Formula; Space group; System; Functional; Remark; Result; experiment
cubic perovskite thallium manganese chloride; -; -; LAK; -; Mn spin moment 4.43 μ_B; TlMnCl3 (phase not stated): ordered moment 4.7 μB (for Mn, 77 K)
sursassite (Mn2Al3Si3O11(OH)3); -; -; B3LYP; -; Mn spin moment 4.29 μ_B; -
Mn3Sn; No. 194; -; r2SCAN0; -; Mn spin moment 4.52 μ_B; ordered moment 2.54 μB (single crystal, for Mn, single-crystal neutron diffraction at 300 K)
Pd2MnSn; No. 225; -; B3LYP; -; Mn spin moment 4.39 μ_B; ordered moment 4.23 μB (for Mn, magnetic and neutron diffraction study)
La4Cu6MnS10; No. 2; -; r2SCAN+D4; -; Mn spin moment 4.32 μ_B; -
CdI2-type manganese(II) iodide; -; -; PBE+D3; D3 may have made this false; Mn spin moment 4.37 μ_B; ordered moment 4.6 μB (trigonal, for Mn, 1.3 K)
rutile manganese(II) fluoride; -; -; rVV10; -; Mn spin moment 4.12 μ_B; ordered moment 5 μB (rutile, for Mn)
spinel MnFe2O4; Fd-3m; -; r2SCANh; -; "Mn spin moment 3.89 μ_B; Fe spin moment 3.98 μ_B"; ordered moment 4.6 μB (spinel, for Mn, 4.2 K, tetrahedral A-site average, about 81% Mn, rest Fe, neutron diffraction), ordered moment 4.6 μB (spinel, powder, for Fe, 4.2 K, mean over octahedral B site, mostly Fe, some Mn, neutron diffraction)
Heusler Mn2VGa; Fm-3m; -; r2SCAN meta-GGA; -; "Mn spin moment 3.38 μ_B; V spin moment 2.01 μ_B"; ordered moment 1.28 μB (for Mn, with roughly 8% anti-site disorder, at 6 K, by neutron diffraction), ordered moment 0.71 μB (for V, 295 K, neutron diffraction at room temperature)
Mn4Nb2O9; P-3c1; -; HSE06+D3; D3 may have made this false; Mn spin moment 4.19 μ_B; ordered moment 5 μB (ordered corundum, for Mn)
manganese tungstate (MnWO4); No. 13; on the r2SCAN+U structure; r2SCAN with its own U and V; -; Mn spin moment 4.26 μ_B; ordered moment 4.6 μB (for Mn, at a low temperature, by neutron powder diffraction, on a polycrystal)
barium manganese arsenide (BaMn2As2); No. 139; -; r2SCAN+D3; -; Mn spin moment 3.90 μ_B; ordered moment 3.88 μB (tetragonal ThCr2Si2-type, for Mn, 10 K, neutron powder diffraction)